Calculated properties

Cd3MgZn2Te6 (P31m, #157) by DFT-PBEsol → density 5.459 g/cm³, mean distance to the nearest neighbour 2.704 Å, lattice constant a 7.753 Å, lattice constant c 7.350 Å, mean distance from Zn to its 4 nearest neighbours 2.653 Å, mean distance from Mg to its 4 nearest neighbours 2.817 Å
ordered Ta0.5Nb0.5C (P4/mmm, #123) by DFT-PBEsol → lattice constant a 3.142 Å, lattice constant c 4.443 Å
fct PtFe, (110) surface plane, 3.8 Å thick by DFT-PBE → magnetic moment 1.78 μB/atom
Ca2NCl (R-3m), (11-20) surface, 5.4 Å film by HSE06@PBE → ionization potential 3.39 eV
TaTiNb2C2 (P3m1, #156) by DFT-PBEsol → density of states within about 0.4 eV of the Fermi level 0.594 states/eV per atom
ordered Sn0.5Si0.5O2 (Cmmm, #65), N_O (3-fold site), 1 out of 16 by DFT-r2SCAN (remark: doubtful: it includes the strain energy of another functional's geometry) → substitution energy 4.62 eV
TiW6 (C2/m, #12), (110) surface plane, 13.0 Å thick by DFT-PBEsol → surface energy 3.78 J/m2
RhSb3 (Im-3) by optB88-vdW (remark: doubtful: it includes the strain energy of another functional's geometry) → formation energy -0.18 eV/atom [experimental value: formation enthalpy = -135.2 kJ/mol (powder, high-temperature direct synthesis calorimetry)]
ordered Sn0.5Ge0.5S0.25Se0.75 (Pm, #6), nanosheet, 1 monolayer by DFT (LDA) (remark: doubtful) → electron affinity 4.22 eV
As2Te3 (C2/m, #12) by PBE+D3(BJ) → lattice constant a 14.11 Å, lattice constant b 4.024 Å, lattice constant c 9.721 Å [experimental value: a = 14.4 Å (300 K, on the paper's own axes)]
ordered PtS0.5Te0.5 (R3m, #160), nanosheet, 2-layer by PBE+D3(BJ) → cleavage energy 0.97 J/m2
spinel CdCr2S4 (Fd-3m) by DFT-PBE → magnetic moment 0.86 μB/atom [experimental value: saturation moment per atom = 0.843 μB (spinel)]
TiMoN2 (P-6m2, #187) by r²SCAN+rVV10 → density of states within about 0.4 eV of the Fermi level 0.297 states/eV per atom
tetragonal SnO, nanosheet, 2-layer by PBE+D3(BJ) → electron affinity 3.49 eV [experimental value: SnO (P4/nmm): electron affinity = 3.8 eV (printed film about 4 nm thick, UPS)]
SnGeBi4Te8 (C2/m), sheet, 1 layer by r²SCAN+rVV10 → electron affinity 4.24 eV
B3 AlAs, (110) surface plane, 14.2 Å thick by DFT (LDA) (remark: doubtful: it includes the strain energy of another functional's geometry) → surface energy 0.90 J/m2
ordered Ge0.125Si0.875 (Amm2, #38), Bi_Ge, 1 out of 4 by MACE-MPA-0 (machine-learned potential) → substitution energy 1.32 eV
VCo2Al (Fm-3m, #225), neutral v_V, 32-atom cell, chemical potentials of the pure elements by PET-OMat-S (machine-learned potential) → formation energy 2.28 eV
Ir2PtCuAl4 (Pm), neutral Cu-on-Pt antisite, 32-atom cell by DFT-PBE → density of states within about 0.4 eV of the Fermi level 0.442 states/eV per atom
InGaS2 (R3m) by PBE+D3(BJ) → electron effective mass 0.16 m_e
AlOF (Pmmn), sheet, 3 layers by PBE0@PBE → calculated smallest direct gap 8.109 eV
chalcopyrite CuGaSe2 (I-42d, #122), Hg_Cu, 1 out of 8 by DFT-PBEsol → substitution energy 1.30 eV
CdZn2Te3 (P3m1, #156), (11-20) surface plane, 6.5 Å thick by PBE+D3 (remark: doubtful: it includes the strain energy of another functional's geometry) → surface energy 0.40 J/m2
Co2Ni (P-3m1, #164), (0001) surface plane, 12.0 Å thick by SevenNet-0 (machine-learned potential) → surface energy 1.85 J/m2